At the r2SCAN level, CoNi₂Pt₂Rh (Cm, monoclinic) shows a volume of 13.0 Å³ per atom.
At the r²SCAN+rVV10 level, MnPd₈ (I4/mmm, tetragonal) shows a volume of 14.7 Å³ per atom.
According to HSE06, GaN₅Sc₂Y₂ (R3̄m, rhombohedral) has a volume of 12.2 Å³ per atom.
At the MACE-MPA-0 (machine-learned potential) level, ordered Hf₀.₅Ti₀.₅Si₂ (F222, orthorhombic) (under biaxial strain of -2.4% in the (001) plane) shows a volume of 14.6 Å³ per atom.
At the PET-OMat-S (machine-learned potential) level, TaFe2 (Fd-3m) shows a volume of 13.1 Å³ per atom.
At the AM05 level, Pb₂S₃Sn (Pmmn, orthorhombic) (remark: doubtful) shows a volume of 25.7 Å³ per atom.
At the rev-vdW-DF2 level, SnTe₄Zr (Cmc2₁, orthorhombic) shows a volume of 31.6 Å³ per atom.
At the HSE06 level, Ge4RuP4 (P1) (-0.75% uniaxial strain along [100]) shows a volume of 17.9 Å³ per atom.
According to HSE06+D3, tetragonal CHN (at p = 2 GPa) has a volume of 11.4 Å³ per atom.
According to PBEsol, NiTiO3 (R32) (-3% biaxial strain in the (0001) plane) (remark: not the ground state) has a volume of 9.5 Å³ per atom. In the lab, unstrained NiTiO3 (R-3) shows a volume of 10.08 Å³/atom (diffraction).
At the PET-OMAD-S (machine-learned potential) level, Bi₄Sc₅Se (I4/m, tetragonal) shows a volume of 24.9 Å³ per atom.
According to MACE-MPA-0+D3(BJ) (machine-learned potential), C₄H₈N₂O₃ (P2₁, monoclinic) (at p = 3 GPa) has a volume of 7.5 Å³ per atom. As measured, C4H8N2O3 (P21) at ambient pressure has a volume of 8.03 Å³/atom (90 K, diffraction).
At the r2SCAN level, CoHg₄Y₅ (P4/mmm, tetragonal) (at p = 2 GPa) shows a volume of 23.7 Å³ per atom.
According to PBEsol, Nb₃Ta₁₀ (P1̄, triclinic) has a volume of 17.6 Å³ per atom.
According to OFR2, CoRh₃ (Pm3̄m, cubic) has a volume of 13.0 Å³ per atom.
According to PBEsol, Co₇Mn (Fm3̄m, cubic) has a volume of 10.5 Å³ per atom.